C6H12O6Re2S2 (P-1): theory against experiment

Volume. Measurements give 11.32 Å³/atom (173 K, diffraction). Calculations give 10.9 Å³/atom with r²SCAN+rVV10, 10.95 Å³/atom with rVV10, 11.14 Å³/atom with vdW-DF-cx and 10.24 Å³/atom with DFT (LDA).